Simulation summary

Compound  Symmetry  Theory  Atomic volume [A^3/atom]  lab value
Sr3InO  C2/c, #15  r²SCAN+rVV10  31.8  -
CrWMoO6  P-31c  r²SCAN+U  11.1  -
LiCo(CO3)2  R-3, #148  r²SCAN+U  8.5  -
Cu2O(SO4)  Pnnm  r²SCAN+U  12.9  Cu2O(SO4) (C2/m): volume = 11.94 Å³/atom (diffraction)
Sc7Ag2Te2  Imm2, #44  r²SCAN  23.3  -
BaRu(AsO4)2  P-3, #147  r²SCAN  14.1  -
Ca2Ni4Ge3  Cmce, #64  r²SCAN  15.4  -
SrCuScSe3  Cmcm, #63  r²SCAN  22.7  -
VPd7  I4/mmm, #139  r²SCAN  14.7  -
Ca3IrAl3Ge2  P-62m, #189  r²SCAN  20.1  -
Hf4AlGe  P4/mcc, #124  r²SCAN  19.7  -
CrPt6Cu  Fm-3m  r²SCAN  14.7  -
Ba3Mg3Ag2  Pnma, #62  r²SCAN  34.1  -
LiPaO3  Pnma  r²SCAN  10.9  -
V2MoFe  Fm-3m  r²SCAN  13.5  -
La5Ni2Sb  I4/mcm, #140  r²SCAN  28.4  -
AcRh2Al5  Immm, #71  r²SCAN  18.9  -
NaPdO(AsO4)  C2/c, #15  r²SCAN  11.8  -
YMn5Si3  Cmcm, #63  r²SCAN  15.3  -
Ba2Ag4ZnGa3  P-4m2, #115  r²SCAN  23.4  -
Hf3NiPd3As4  Pm, #6  r²SCAN  17.4  -
HoNi2P2  I4/mmm, #139  r²SCAN  13.7  volume = 13.83 Å³/atom (diffraction)
K2UCl5  Pnma, #62  r²SCAN+U  28.3  -
CaRhAl4Si2  P4/mmm, #123  r²SCAN  17.8  -